First-principles data

With GAM, we obtain for ordered BeS₀.₅Te₀.₅ (I-42d) ((001) in-plane biaxial strain of +2.4%) (remark: without LO-TO splitting) a top zone-centre optical mode of 546 cm-1. Calculations on magnetite (Fe₃O₄) (Fd-3m) (-1.5% [001] uniaxial strain) with SevenNet-0 (machine-learned potential) (remark: without LO-TO splitting) yield a top zone-centre optical mode of 563 cm-1. When unstrained Fe3O4 (cubic spinel (above Verwey transition), Fd-3m) is measured, the highest zone-centre phonon is 670 cm⁻¹ (single crystal, 150 K, polarized Raman scattering). Calculations on intermetallic Ni₂AuCu₃ (P4/mmm) with MACE-MPA-0 (machine-learned potential) (remark: without LO-TO splitting) yield a top zone-centre optical mode of 230 cm-1. With WC, we obtain for CdHgSTe (Pmm2) (remark: without LO-TO splitting) a top zone-centre optical mode of 268 cm-1. Calculations on the potassium sulfide KS (P6₃/mmc) with DFT (PBEsol) (remark: without LO-TO splitting) yield a top zone-centre optical mode of 455 cm-1. With DFT (PBEsol), we obtain for the barium sulfide BaS₃ (P-42₁m) (remark: without LO-TO splitting) a top zone-centre optical mode of 458 cm-1. With DFT (r2SCAN), we obtain for ordered In₀.₆Al₀.₄Sb₀.₄As₀.₆ (R3m) (-2% [1-100] uniaxial strain) (remark: without LO-TO splitting) a top zone-centre optical mode of 360 cm-1. With DFT-LDA, we obtain for the cobalt gold phosphide CoAuP (P4/nmm) (remark: without LO-TO splitting) a top zone-centre optical mode of 402 cm-1. Calculations on the indium gallium aluminum phosphide In₂Ga₄AlP₇ (Imm2) (uniaxial [100] strain of +2%, laterally clamped) with DFT (PBEsol) (remark: without LO-TO splitting) yield a top zone-centre optical mode of 432 cm-1. Calculations on the magnesium cadmium tin telluride MgCd₂Sn₂Te₅ (I-4m2) with AM05 (remark: without LO-TO splitting) yield a top zone-centre optical mode of 267 cm-1. With DFT (PBEsol), we obtain for ZrGeC2 (P3m1) (remark: without LO-TO splitting) a top zone-centre optical mode of 667 cm-1. With DFT (PBEsol), we obtain for the tantalum tungsten vanadium carbide TaWV₂C₄ (P3m1) (remark: without LO-TO splitting) a top zone-centre optical mode of 734 cm-1.